Q: What does DFT-PBEsol give for an orthorhombic MoPd2Si3(010) slab (Pmc2_1) (18.3 Å film)?
A: The work function φ is 4.17 eV.

Q: What does r2SCAN+rVV10 give for a B-for-Ni substitution in γ-dinickel orthosilicate (1 in 8)?
A: The total spin magnetic moment of the cell is 13 Bohr magnetons and the largest atomic spin magnetic moment is 1.656 Bohr magnetons.

Q: What does HISS give for an As-for-N substitution (site 1 of 3) in tetragonal AlGa2N3 (P-4m2) (1 in 24)?
A: The calculated largest gap near EF is 2.854 eV and the calculated electronic gap between occupied and empty levels is 2.854 eV.
As measured, AlGa2N3 (alloy, P63mc) has a band gap of 4.09 eV (film, photoluminescence peak).

Q: What does DFT-HSE06 give for a tetragonal Mo5Nb4Ti(110) slab (P4/mmm) (4.5 Å film) (remark: doubtful)?
A: The density of electronic states g(E) within roughly 0.2 eV on either side of the Fermi level is 1.069 states/eV per atom.

Task: estimate the DFT-PBEsol result for a Ti-for-Ca substitution in cubic C4A3 (Ca4Al6O13) (I-43m) (1 in 8) (remark: doubtful: the moment doesn't fit the electron count, so bands are partly filled on this k-mesh).
Answer: calculated largest gap near EF 3.850 eV and calculated electronic gap between occupied and empty levels 0.000 eV

Q: What does DFT-HSE06 give for a monoclinic Br4HgPb2(001) slab (C2/m) (7.2 Å film)?
A: The calculated lowest direct bandgap is 2.272 eV.

Q: What does r2SCAN+SOC give for cubic CuO6PoRa2 (Fm-3m)?
A: The density of electronic states g(E) within roughly 0.4 eV on either side of the Fermi level is 0.290 states/eV per atom.

Q: What does HSE12 give for a monoclinic MgPbSe2(100) slab (C2/m) (4.0 Å film)?
A: The ionization potential (IP) is 5.42 eV.